At the DFT (PBEsol) level, ZnMn2SnO6 [R3] (spins ferromagnetic) shows a bulk modulus K of 177 GPa.
At the HSE06 hybrid DFT level, hcp scandium [P6₃/mmc, #194] shows a theoretical band gap of 0.00 eV. In experiments on it, the band gap is 0 eV (a metal, no gap).
At the HSE06 hybrid DFT level, Lu8Fe2InGa5 [I4/mmm] shows a theoretical band gap of 0.00 eV.
At the HSE06 hybrid DFT level, InAlTe₂ [Cm, #8] shows a theoretical Eg (direct) of 0.995 eV.
According to HSE06 hybrid DFT, SrCa₂In₂As₄ [P1̄, #2] (C2/m configuration) has a theoretical band gap of 0.92 eV.
According to DFT (PBEsol), FeCo3Pt [P21/m] has an average volume per atom of 11.7 Å³ per atom.
According to r2SCAN meta-GGA, CdPb3SSe3 [Imm2] (Imm2 order with 50% unlike pairs) has an average electron effective mass of 0.30 mₑ.
At the r2SCAN meta-GGA level, Li₇TaO₆ [R3, #146] (+1.5% shear deformation between [0001] and [112̄0]) shows a 50th-percentile optical transition energy of 9.726 eV, an E_strained − E_unstrained of 0.525 meV atom⁻¹ and a shearing stress (τ) of 1.264 GPa.
According to PET-OMAD-S+D3(BJ) (machine-learned potential), methyl cyanide (C₂H₃N) [P2₁/c, #14] (at 3 GPa) (remark: without LO-TO splitting) has a highest Γ-point phonon frequency of 3030 cm-1. Experiment gives C2H3N (P21/c) at ambient pressure a highest zone-centre phonon of 3000 cm⁻¹ (81 K, infrared transmission).
According to MS-PBEl, Co4Ni3Ga [I4/mmm] has a net magnetization of 1.06 μ_B/atom.
At the HSE06 hybrid DFT level, delafossite copper(I) gallium oxide shows a lattice parameter a of 2.984 Å, a unit cell dimension c of 17.18 Å, a theoretical density of 6.216 g/cm3, an average nearest-neighbour interatomic distance of 1.893 Å, a shortest Cu–neighbor distance in the first coordination shell of 1.859 Å and a maximum first-shell bond length around copper of 1.859 Å. In the lab, it shows a = 3.028, c = 17.112 Å (diffraction) and a density of 6.034 g/cm³ (X-ray).
According to CAM-B3LYP, SrLaFeSnO₆ [Pc, #7] (remark: not the ground state) has a theoretical band gap of 6.27 eV.
According to r2SCAN meta-GGA, MgTiCl6 [R-3] has an average volume per atom of 22.7 Å³ per atom.
According to DFT (PBEsol), InSc4N5 [I4/m] (+1.5% biaxial strain in the (001) plane) has a harmonic average of the effective mass of holes over crystal directions of 0.434 mₑ, an E_strained − E_unstrained of 6.048 meV atom⁻¹ and a half-trace of the in-plane stress tensor (compression negative) of 5.641 GPa.
According to GAM, MgCd₂ZnTe₄ [R3m, #160] (R3m ordering, 40% unlike pairs) has a theoretical band gap of 1.06 eV.
At the DFT-LDA level, HfAlGe [Cmcm, #63] (ε_biax = +0.75% in the (001) plane) shows a theoretical band gap of 0.00 eV.
According to MACE-MPA-0 (machine-learned potential), TlYbBr₃ [Pm3̄m, #221] has a Voigt–Reuss–Hill shear modulus of 9.35 GPa, an E_Hill of 24.37 GPa, a single-crystal elastic constant C11 of 45.90 GPa, a single-crystal elastic constant C12 of 8.01 GPa, a single-crystal elastic constant C44 of 5.58 GPa and a VRH Poisson's ratio of 0.303.
At the r2SCAN meta-GGA level, hafnium oxysulfide (HfOS) [P2₁3, #198] (uniaxial ε_[001] = +3%, ε⊥ = 0) (remark: without LO-TO splitting) shows a highest Γ-point phonon frequency of 581 cm-1.
According to r2SCAN meta-GGA, MgGa₆Al [P4/mmm, #123] (at 10 GPa) has a theoretical density of 6.306 g/cm3 and a volume strain εV of -11.41 %.
At the TPSSh level, wurtzite-stannite Cu₂HgGeS₄ [Pmn2₁, #31] (ε_biax = +2.25% in the (010) plane) shows a theoretical band gap of 0.81 eV. Experimentally, unstrained Cu2HgGeS4 (high-temperature orthorhombic, Pmn21) has a band gap of 1.6 eV.
According to vdW-DF-C09, IrCu3Al6 [P3m1] (remark: doubtful: it includes the strain energy of another functional's geometry) has an E_form of -0.36 eV per atom.
At the LAK level, Au₃Cu [P6₃/mmc, #194] shows a density of electronic states g(E) within roughly 0.2 eV on either side of the Fermi level of 0.290 states/eV per atom.
According to r2SCAN meta-GGA, Sb₃Al₂N₃P₂ [Cm, #8] has an average nearest-neighbor distance at the 4-coordinate Sb site of 2.547 Å.
According to r2SCAN+D3(BJ), C₉H₅N [P1̄, #2] (at 2 GPa) (remark: without LO-TO splitting) has a highest Γ-point phonon frequency of 3230 cm-1.